Experimentally, TaGa3 (I4/mmm) has a volume of 16.05 Å³/atom (diffraction). We ran PBE on TiAl3-type TaGa3 and found that its average volume per atom is 16.2 Å3/atom.
When Li3In2 (space group R-3m, rhombohedral) is calculated with PET-OMAD-S (machine-learned potential), the bulk modulus B_0 is 33 GPa.
Measurements on unstrained BaSe (Fm-3m) find a band gap of 3.6 eV. When rock-salt barium selenide (biaxial ε_∥ = -1%, (001) plane) is calculated with HSE06@PBE, the calculated bandgap is 2.66 eV.
We ran PBEsol on fluorite-type LaH2 (space group Fm-3m) (at 2.5 GPa) and found that its λ_ep is 0.197 and its average distance an electron travels between collisions at 300 K is 10.87 nm.
We ran PBEsol on Ga3P2As (space group I-4m2, tetragonal) and found that its harmonic mean of the directional hole effective masses is 0.166 m0, its Voigt–Reuss–Hill shear modulus is 49.59 GPa, its VRH Young's modulus is 123.1 GPa, its single-crystal elastic constant C11 is 154.6 GPa and its single-crystal elastic constant C12 is 27.45 GPa.
We ran PBEsol on TiNb2CN2 (space group I4/mmm, tetragonal) and found that its single-crystal elastic constant C33 is 519.5 GPa, its single-crystal elastic constant C44 is 125.4 GPa, its Drude plasma energy ħω_p averaged over directions is 7.494 eV, its intraband plasma energy for polarisation parallel to the basal plane is 8.888 eV, its Drude ħω_p (c-axis component) is 3.239 eV and its ρ_0λ averaged over transport directions is 7.216 10⁻¹⁶ Ω m².
When TaSiN2 (space group P3m1, trigonal) is calculated with MACE-MPA-0 (machine-learned potential), the lowest q = 0 optical phonon frequency ν_opt (minus sign if imaginary) is 158.0 cm^-1.
When vacancy-ordered double perovskite cesium hexabromoplatinate (space group Fm-3m, cubic) is calculated with PBEsol (remark: without LO-TO splitting), the highest-frequency Γ mode without LO–TO splitting is 232 cm^-1.